Crystal, Space group, System, experiment, Functional, Remark, Result
ordered Cd0.5Zn0.5O, P-4m2, "neutral antisite zinc on the cadmium sublattice (Zn(Cd)), (001) biaxial strain ε = -2.4% (indexed on the ordered crystal's axes), 32 atoms per cell, elemental reference states", -, PBE, doubtful: it includes the strain energy of another functional's geometry, ΔEf -1.18 eV
HfNiGeSi, Pmn21, "(100) surface, 5.8 Å film", -, LDA, -, vacuum work function 4.49 eV
LaCu2InO4, C2/m, "(010)-oriented surface, 7.3 Å thick film", -, PBE, -, theoretical minimum direct energy gap 1.387 eV
GeTiO4, F-43m, "neutral Ti-on-Ge antisite, 24-atom cell, from the pure elements", -, PBE, doubtful: it includes the strain energy of another functional's geometry, ΔEf -4.46 eV
SO6I2, C2/c, "ultrathin sheet, 1-layer", -, PBE+D3(BJ), -, cleaving energy 0.23 J/m^2
4H-gallium monoselenide, -, "ultrathin sheet, 1-layer", "GaSe (P63mc): band gap = 2.3 eV (film, 3 layers, 77 K, scanning tunnelling spectroscopy)", HSE06@PBE, -, theoretical minimum direct energy gap 2.938 eV
HfWN2, P-6m2, -, -, PBE, -, "near-Fermi-level density of states (DOS, window half-width ≈ 0.2 eV) 0.413 states/eV per atom; Fermi velocity averaged over the Fermi surface 6.005 10⁵ m/s"
TiS2, Pca21, "(110) surface, 12.7 Å film", -, PBE, -, avg. NN distance rNN 2.358 Å; distance between the top and bottom atomic planes of the slab 11.20 Å; minimum distance between any two atoms 2.193 Å
ordered ZnS0.6Se0.4, R3m, "(11-20)-oriented surface, 3.9 Å thick film", -, PBE+D3, -, ionisation energy 6.09 eV
CdCu2, I4/mmm, "(110)-oriented surface, 6.5 Å thick film", -, PET-MAD-S 1.6 (machine-learned potential), -, surface formation energy 1.17 J/m^2
SnMoS2Se2, P3m1, "scandium-on-tin substitution (Sc(Sn)), sublattice concentration 1/4", -, PBE+D3(BJ), -, substitution energy -3.80 eV
Hf4Zr2TiIrSi8, Pm, -, -, r2SCAN+SOC, -, "near-Fermi-level density of states (DOS, window half-width ≈ 0.4 eV) 0.380 states/eV per atom"